First-principles data

Formula, Symmetry, lab value, Theory, Mean atomic volume [Å³ per atom]
RbK2VO4, P213, -, r²SCAN, 18.1
MgMoO4, "R-3, #148", "MgMoO4 (C2/m): volume = 13.23 Å³/atom (293 K, diffraction)", r2SCAN+rVV10, 13.5
Be3WN4, "Pnma, #62", -, r²SCAN, 9.2
BaHf3N4, "R-3m, #166", -, r²SCAN, 13.5
Cu, "Fm-3m, #225", "volume = 11.79 Å³/atom (293 K, diffraction)", r²SCAN, 11.4
MoGaGe, "Pnma, #62", -, r²SCAN, 16.0
SiN, "Pbca, #61", -, r²SCAN, 11.8
Tl2S, "P6_3/mmc, #194", Tl2S (R3): volume = 28.71 Å³/atom (diffraction), r2SCAN+rVV10, 30.1